Simulation summary

crystal  symmetry  case  expt.  functional  remark  result
wurtzite boron monoarsenide  P6_3mc  -  BAs (cubic, F-43m): bulk modulus = 142 GPa (single crystal)  DFT (PBE)  -  incompressibility 132 GPa
TiMoC  I-4m2  -  -  DFT (PBEsol)  -  elastic tensor component C33 274.9 GPa; elastic tensor component C44 93.88 GPa; intraband plasma frequency ω_p (isotropic average) 3.150 eV; ħω_p,ab 3.232 eV; Drude plasma energy ħω_p along the c axis 2.978 eV; mean ρ_0 × λ over crystal directions 14.77 10⁻¹⁶ Ω m²
CaZnSe2  P3m1  -  -  DFT (PBE)  without LO-TO splitting  highest Γ-point phonon frequency 225 cm-1
Al2BAs3  I-4m2  -0.5% biaxial strain in the (110) plane  -  PET-MAD-S 1.6 (machine-learned potential)  -  average κ_L at 300 K 60.14 W/m·K; lattice thermal conductivity perpendicular to the c axis at 300 K 67.92 W/m·K; average κ_L at 300 K (isotopically pure) 60.69 W/m·K
Sc2In  P63/mmc  -  -  r2SCAN meta-GGA  -  average volume per atom 23.0 Å³/atom
B1 potassium fluoride  -  +2% biaxial strain parallel to (001), zero out-of-plane strain  -  DFT (PBEsol)  -  strain energy per atom 2.748 meV per atom; mean in-plane stress (negative in compression) 1.487 GPa
D022 InPd3  -  -  a = 4.1, c = 7.476 Å  DFT (PBEsol)  -  mass density 11.51 g/cm3; average nearest-neighbor distance ⟨d_NN⟩ 2.772 Å; unit cell dimension a 4.091 Å; lattice parameter c 7.483 Å; ⟨d⟩ from the In site to its 12 NNs 2.812 Å
CSi5  I-4m2  -  -  DFT (PBE)  -  average volume per atom 16.8 Å³/atom
VNbCN  P3m1  constrained to the HfNbCN lattice  -  DFT (PBEsol)  -  electrical resistivity at 300 K 58.0 μΩ-cm
2H delafossite silver cobaltite  -  -  -  PET-OMat-S (machine-learned potential)  -  average volume per atom 11.2 Å³/atom
ScAl2N3  I-4m2  -  -  DFT (PBEsol)  -  lowest ω_opt(Γ) (< 0 if imaginary) 208.0 cm-1; direction-averaged optical dielectric constant 5.561; directionally averaged long-wavelength refractive index 2.358; double refraction (n_e − n_o) 0.033
rock-salt NaCl  Fm-3m  -  thermal conductivity = 6.49 W/(m K) (289 K)  DFT (PBEsol)  -  average κ_L at 300 K 5.349 W/m·K; average κ_L at 300 K (isotopically pure) 5.447 W/m·K
BaGaSiH  Cm  -  -  PET-OMAD-S (machine-learned potential)  -  incompressibility 49 GPa
RbO  P6_3/mmc  -  -  DFT (PBEsol)  -  lowest ω_opt(Γ) (< 0 if imaginary) 54.94 cm-1
rock-salt zinc monoxide  -  -  ZnO (hexagonal, P63mc): band gap = 3.3 eV  GW (G0W0@LDA)  -  calculated direct band gap 3.784 eV
zinc-blende CdTe  F-43m  +1.5% biaxial strain in the (111) plane  -  PET-OMat-S+D3(BJ) (machine-learned potential)  -  strain energy per atom 2.992 meV per atom; mean in-plane stress (negative in compression) 0.983 GPa
NbTa2C3  P-3m1  -  -  r2SCAN meta-GGA  -  formation enthalpy -0.73 eV per atom
half-Heusler YNiBi  -  -  -  DFT-LDA  -  average volume per atom 21.0 Å³/atom
Ruddlesden-Popper dibarium stannate  I4/mmm  +1.6% [001] uniaxial strain, lateral dimensions fixed  -  optB88-vdW  doubtful  reciprocal of the direction-averaged inverse hole effective mass 1.373 m₀
AlBN2  P-4m2  -  -  PET-MAD-S 1.6 (machine-learned potential)  -  average volume per atom 8.0 Å³/atom
ordered Sc0.5In0.5N  P-4m2  under uniaxial strain of +2.4% in the [001] direction  -  DFT (PBEsol)  -  mean transverse strain ε_trans -0.940 %
rock-salt scandium monoantimonide  Fm-3m  -  volume = 25.05 Å³/atom (diffraction)  SevenNet-l3i5 (machine-learned potential)  -  average volume per atom 25.6 Å³/atom
α-titanium  P6_3/mmc  -1.5% equibiaxial strain in (0001)  -  revPBE  -  N(E) within ~0.2 eV of E_F 1.030 states/eV per atom; average band velocity magnitude at E_F 2.822 10⁵ m/s
A15 Ta3Si  -  -  Ta3Si (PTi3 type, P42/n): density = 14.11 g/cm³  DFT (PBEsol)  -  mass density 14.51 g/cm3; average nearest-neighbor distance ⟨d_NN⟩ 2.612 Å; unit cell dimension a 5.074 Å; ⟨d⟩ from the Ta site to its 14 NNs 2.949 Å